Simulation summary

Hf8Ni (space group I4/mmm) by MACE-MPA-0 (machine-learned potential) -> average volume per atom 21 Å³/atom
CO2-III, at 8 GPa by HSE06+D3 -> average electron effective mass 1.09 mₑ
L10 FePt by PBEsol (remark: not the ground state) -> mean density of states in a window of roughly ±0.4 eV centred on EF 1.160 states/eV per atom, largest atomic spin magnetic moment 2.784 μB; vs lab value: ordered moment = 2.8 μB (for Fe, by neutron diffraction, on a bulk sample)
monoclinic Al2Ag2S3Te (space group C2, monoclinic), +1.6% uniaxial strain along [001] by MS-PBEl -> E_strained − E_unstrained 0.704 meV per atom, uniaxial tensile stress (negative in compression) 0.603 GPa
TaNbCo2Al4 (space group P-4m2) by PET-OMat-S (machine-learned potential) -> lowest Γ-point phonon frequency excluding acoustic modes (imaginary reported as negative) 97.05 cm⁻¹
monoclinic ScKS2 (space group C2, monoclinic), on the lattice of KAlS2 by PBEsol -> direction-averaged hole mass mh (harmonic mean) 1.894 mₑ
DyAgCu4 (space group F-43m) by PBEsol+U -> magnetic moment 0.9 μB per atom; vs lab value: saturation moment per atom = 1.47 μB (AuBe5 type, polycrystal, 4.2 K, extrapolated to infinite field, Faraday magnetization)
α-Fe2O3, +3.38% shear strain between [11-20] and [0001] by HSE06 -> calculated E_gap 2.2 eV; vs lab value: unstrained Fe2O3 (hematite, R-3c): band gap = 2.2 eV
MgSiO3 post-perovskite (space group Cmcm, orthorhombic), -2% biaxial strain in the (001) plane by HSE06 -> lattice parameter a 2.626 Å, cell length b 8.899 Å, c lattice constant 6.696 Å, crystallographic density Dx 4.262 g cm⁻³, mean nearest-neighbour distance 1.824 Å, d_min(Si–first shell) 1.775 Å; vs lab value: unstrained MgSiO3 (enstatite, Pbca): density = 3.19 g/cm³
monoclinic ScBi2S4Cl (space group C2/m, monoclinic) by PBEsol -> bulk elastic modulus 53 GPa
Ca5Bi2O2 (space group P4/mmm), +1.2% biaxial strain in the (001) plane by PET-MAD-S 1.6 (machine-learned potential) -> average volume per atom 25 Å³/atom
cubic CuNdO3 (space group Pm-3m, cubic) by PBEsol+SOC -> magnetic moment 0.6 μB per atom